Calculated properties

Formula & Space group & Method & Volume [Å³ per atom] & experimental value \\
\hline
Sc5SiS4 & I4/m, #87 & r2SCAN meta-GGA & 18.3 & - \\
Zn2CuGaS4 & I-42m, #121 & DFT (PBEsol) & 18.8 & volume = 19.03 Å³/atom (299 K, diffraction) \\